DFT results

Q: What does r2SCAN give for NaMn2SbSe in P4mm?
A: The electron effective mass m* is 1.06 m₀.

Task: estimate the r2SCAN result for TlAgTiTe3 in P2_1/m.
Answer: ρ_calc 7.12 g/cc, decomposition energy (negative if stable) 5 meV per atom and atomization energy per atom 3.28 eV atom⁻¹

Q: What does r2SCAN give for Rb2TaNbO6 in Ima2?
A: The decomposition energy (negative if stable) is 24 meV per atom.

Q: What does r2SCAN give for Li2YSn in F-43m?
A: The ρ_calc is 4.11 g/cc, the atomization energy per atom is 3.08 eV atom⁻¹ and the density of states at the Fermi energy is 0.502 per eV per atom.

Q: What does r²SCAN+rVV10 give for RbNbSe2S in Cmc2_1?
A: The mean atomic volume is 27.5 Å³ per atom.

Q: What does r²SCAN, for the best-conducting or the mean polarisation give for Li2Ag2Al in R-3m?
A: The lowest plasmon energy for the electric field along the most conductive direction or averaged over directions is 3.18 eV.

Q: What does r2SCAN give for Re3Os in P63/mmc?
A: The mean atomic volume is 14.5 Å³ per atom.

Task: estimate the HSE06 result for Ti2SnO5 in Pmmn.
Answer: calculated band-gap energy 2.56 eV

Q: What does r²SCAN, from the Fermi surface give for NaMo6S8 in P-3?
A: The ⟨ωp⟩ is 1.72 eV.

Task: estimate the optB86b-vdW result for Ba2BrF2 in P4mm.
Answer: ρ_calc 4.51 g/cc and density of states at the Fermi energy 0.107 per eV per atom

Task: estimate the r2SCAN result for SrPd3H in Pm-3m.
Answer: mean atomic volume 15.1 Å³ per atom

Q: What does r²SCAN, for the best-conducting or the mean polarisation give for BaZnSb2 in I4/mmm?
A: The lowest plasmon energy for the electric field along the most conductive direction or averaged over directions is 12.08 eV.

Q: What does rev-vdW-DF2 give for Ba5Sb2Te5F6 in P4mm?
A: The ΔEf is -2.43 eV atom⁻¹.

Task: estimate the r2SCAN result for FrUTaO6 in P2_1 (spin-paired calculation).
Answer: incompressibility 88 GPa

Task: estimate the r2SCAN result for TiCr2 in Fd-3m.
Answer: ρ_calc 6.35 g/cc, decomposition energy (negative if stable) 82 meV per atom, atomization energy per atom 3.80 eV atom⁻¹ and density of states at the Fermi energy 0.46 per eV per atom

Q: What does r²SCAN+rVV10 give for NaLi2NiGe3 in Cmcm?
A: The net magnetic moment μ is 0.00 μB/atom.

Task: estimate the r2SCAN result for Li2CaP2 in I4/mmm.
Answer: mean atomic volume 17.1 Å³ per atom

Q: What does PBEsol give for LaThP2 in R-3m?
A: The ΔEf is -1.59 eV atom⁻¹.

In experiments on LiHg3 (P63/mmc), the formation enthalpy is -110 kJ/mol (give or take 0.022, at 291 K).
Q: What does r2SCAN give for LiHg3 in P6_3/mmc?
A: The ΔEf is -0.20 eV atom⁻¹.

Q: What does r²SCAN, of the electrons alone, at long wavelengths give for LaZnGaO4 in I-4?
A: The index of refraction is 1.977 and the birefringence Δn is 0.049.

Task: estimate the a Pourbaix diagram (r²SCAN, with tabulated energies of ions and oxides) result for LiScF4 in I4_1/a (pH: 7).
Answer: aqueous decomposition free energy ΔG_pbx at 1.23 V and pH 7 0.18 eV atom⁻¹, dissolved plus gaseous atom fraction on an O- and H-free basis (pH = 7, E = 1.23 V) 83 % and Pilling–Bedworth ratio for the O-containing solids formed at pH 7 and 1.23 V 0.5

Q: What does harmonic phonons in HSE06 (as a correction to r²SCAN's) give for Li8MgNp2O12 in P-1 (element: Np)?
A: The 1D u_rms (Np, 0 K, HSE06) is 0.0263 Å and the 1D u_rms (Np, 298 K, HSE06) is 0.064 Å.

Task: estimate the r²SCAN+rVV10 result for CsAgZnTe2 in Cmme.
Answer: ρ_calc 5.95 g/cc and atomization energy per atom 2.84 eV atom⁻¹

Q: What does r²SCAN+rVV10 give for Sr2ZnSb2 in P-6m2?
A: The ρ_calc is 5.02 g/cc, the decomposition energy (negative if stable) is 156 meV per atom, the atomization energy per atom is 3.09 eV atom⁻¹ and the density of states at the Fermi energy is 0.27 per eV per atom.